First-principles data

With PBEsol, we obtain for β-tridymite SiO2 (+1.5% shear strain between [1-100] and [11-20]) a me* of 0.59 mₑ. In the lab, SiO2 (amorphous) shows an electron mass of 0.5 m_e (film, tunnelling effective mass, thermally grown thin oxide, Fowler-Nordheim tunnelling).

With PET-OMat-S (machine-learned potential), we obtain for orthorhombic CuO (No. 36) an average volume per atom of 12 Å3/atom. In experiments on CuO (C2/c), the volume is 10.13 Å³/atom (diffraction).

Calculations on L12 Fe3Au with LDA yield a lowest zone-center optical phonon frequency (negative if imaginary) of 138.4 cm^-1.

Calculations on monoclinic NbSbO5 (No. 9) with optB88-vdW yield a me* of 0.79 mₑ.

With MACE-MPA-0 (machine-learned potential), we obtain for CdSc2S4 (P1) a Hill-averaged shear modulus GH of 10.96 GPa, a Young's modulus (Voigt–Reuss–Hill average) of 28.72 GPa, a maximum zone-centre vibrational frequency of the computational cell of 356.9 cm^-1, a total energy with respect to the I-4-ordered phase of 17.75 meV/atom, a νH of 0.310 and a speed of sound (longitudinal, polycrystalline) of 3.724 km s⁻¹.

With SevenNet-l3i5 (machine-learned potential), we obtain for rhombohedral Zn2WGeO6 (No. 146) a K0 of 96 GPa.

With PBE0, we obtain for rhombohedral NaLa2FeO6 (No. 148) a calculated band gap of 3.5 eV.

Calculations on orthorhombic In2Ga4AlSb7 (No. 44) with PBE (remark: doubtful: it includes the strain energy of another functional's geometry) yield a formation energy of -0.1 eV per atom.